Simulation summary

- CsBF4 in Pnma: r2SCAN0 average volume per atom 17.6 A^3/atom [experiment: volume = 18.12 Å³/atom (diffraction)]
- K2MnFeF6 in Immm: r2SCAN+U average volume per atom 14.3 A^3/atom